[PET-OMAD-S+D3(BJ) (machine-learned potential)] ordered Mg0.5Cd0.25Zn0.25Se (space group I-42m) (remark: without LO-TO splitting): highest optical phonon frequency at Γ = 297 1/cm
[r²SCAN+D3(BJ)] CdI2-type SiS2 (space group P-3m1), biaxially strained by +3% in the (0001) plane (remark: without LO-TO splitting): highest optical phonon frequency at Γ = 544 1/cm [observed: unstrained SiS2 (bulk chain structure of edge-sharing tetrahedra, Ibam): highest zone-centre phonon = 630 cm⁻¹ (Raman)]
[AM05] NiCu2 (space group I4/mmm) (remark: without LO-TO splitting): highest optical phonon frequency at Γ = 260 1/cm
[DFT-r2SCAN] ordered Mg0.2Zn0.8S0.8Se0.2 (space group R3m), (0001) in-plane biaxial strain of +3%, no out-of-plane cell relaxation (remark: without LO-TO splitting): highest optical phonon frequency at Γ = 368 1/cm